First-principles data

At the SevenNet-0 (machine-learned potential) level, Y2Ba3O5F2 (No. 139) (remark: without LO-TO splitting) shows a highest phonon wavenumber at q = 0 (without LO–TO splitting) of 644 cm⁻¹.
At the PBE level, TiGeO4 (No. 65) (-2% biaxial strain in the (100) plane) (remark: without LO-TO splitting) shows a highest phonon wavenumber at q = 0 (without LO–TO splitting) of 819 cm⁻¹.
According to PBEsol, AlB2-type hafnium diboride (No. 191) (remark: without LO-TO splitting) has a highest phonon wavenumber at q = 0 (without LO–TO splitting) of 826 cm⁻¹.
Measurements on CuLaO2 (R-3m) find a highest zone-centre phonon of 652 cm⁻¹ (3-layer polytype, powder, Raman). According to PBEsol, delafossite CuLaO2 (R-3m) (remark: without LO-TO splitting) has a highest phonon wavenumber at q = 0 (without LO–TO splitting) of 648 cm⁻¹.
At the PBEsol level, ordered Ge2.5Si0.5N4 (No. 82) (remark: without LO-TO splitting) shows a highest phonon wavenumber at q = 0 (without LO–TO splitting) of 865 cm⁻¹.
According to EAM (force field), TiMo3 (Cmmm) (remark: without LO-TO splitting) has a highest phonon wavenumber at q = 0 (without LO–TO splitting) of 292 cm⁻¹.
Experimentally, unstrained SiC (3C (zinc blende), F-43m) has a highest zone-centre phonon of 797.5 cm⁻¹ (292 K, FTIR reflectance). According to PBE, 3C-carborundum (+3% biaxial strain in the (001) plane, other dimensions held) (remark: without LO-TO splitting) has a highest phonon wavenumber at q = 0 (without LO–TO splitting) of 726 cm⁻¹.
As measured, RbI (Fm-3m) has a highest zone-centre phonon of 76 cm⁻¹ (film, far-infrared transmission). At the revPBE level, rubidium iodide (No. 225) (on the lattice of RbBr) (remark: without LO-TO splitting) shows a highest phonon wavenumber at q = 0 (without LO–TO splitting) of 86 cm⁻¹.